Computed values

When ThFe2B2 [I4/mmm] is calculated with DFT (PBE), the volume is 13 Å³ per atom.
When MnRbF4 [C2/m, #12] (transition: Curie) is calculated with r2SCAN+U fit to orders, Monte Carlo, the Curie temperature by the fit to orders is 73 K.
We ran r2SCAN+rVV10 on CoSO4·H2O [C2/c, #15] and found that its volume is 10 Å³ per atom. Measurements on it find a volume of 9.86 Å³/atom (diffraction).
When SrLiSb [P-6m2, #187] (nonmagnetic calculation) is calculated with r2SCAN+rVV10, the density is 4.21 g/cm³ and the cohesive energy is 3.15 eV/atom.
We ran PBEsol, Reuss's bound at 300 K on LuLiS2 [R-3m, #166] and found that its Reuss bulk modulus at 300 K by PBEsol is 49 GPa.
When Na3Co2FeO6 [C2/m] is calculated with DFT (r2SCAN), the largest atomic moment is 3.91 μB, the magnetisation is 0.00 T and the lead of parallel spins over the best other order is -1 meV per magnetic atom.
When titanium(IV) nitride (Ti3N4) [P63/m, #176] is calculated with DFT (PBE), the density is 3.38 g/cm³ and the cohesive energy is 6.59 eV/atom.
When TiCoNa2O4 [Imma, #74] is calculated with DFT (r2SCAN), the calculated least direct gap is 1.15 eV.
We ran DFT (r2SCAN) on Cr2ZnSe2S2 [F-43m, #216] and found that its largest atomic moment is 2.77 μB, its magnetisation is 0.00 T and its lead of parallel spins over the best other order is -14 meV per magnetic atom.
When rock-salt thallium iodide is calculated with DFT (PBE), the volume is 45 Å³ per atom. In the lab, TlI (Pm-3m) shows a volume of 36.99 Å³/atom (diffraction).
We ran RPBE on BiGdRa2O6 [Fm-3m, #225] (compare: elements) and found that its volume in RPBE is 17.62 Å³ per atom, its formation energy in RPBE is -2.151 eV per atom and its largest moment on an atom in RPBE is 6.78 μB.
We ran hybrid DFT (HSE06) on chalcopyrite zinc silicon arsenide and found that its calculated least direct gap is 1.78 eV and its density is 4.66 g/cm³. As measured, it has a smallest direct gap of 2.13 eV (chalcopyrite, 300 K, A transition, pseudodirect material) and a density of 4.7 g/cm³ (chalcopyrite).
We ran mBJ on lead tetrafluoride (PbF4) [P62, #171] and found that its calculated band gap in mBJ is 3.24 eV.
We ran DFT (r2SCAN) on Zn2B2O5 [P-1, #2] and found that its density is 4.45 g/cm³, its energy above competing phases is 53 meV/atom and its cohesive energy is 5.44 eV/atom.
We ran r2SCAN+rVV10 on GaAuTe2 [I-42d, #122] and found that its calculated band gap is 0.0 eV.
When CuNaCl3 [Pnma, #62] (double counting: following, kelvin: 600) is calculated with PBEsol+DMFT at 600 K, paramagnetic, the paramagnet's gap by DMFT is 0.0 eV, the mass enhancement by DMFT is 1.0, the electronic heat capacity coefficient γ by DMFT, per formula unit is 2.8 mJ/(mol K²), the paramagnet's largest lasting local moment along one axis by DMFT is 0.1 μB and the largest instantaneous local moment along one axis by DMFT is 0.51 μB.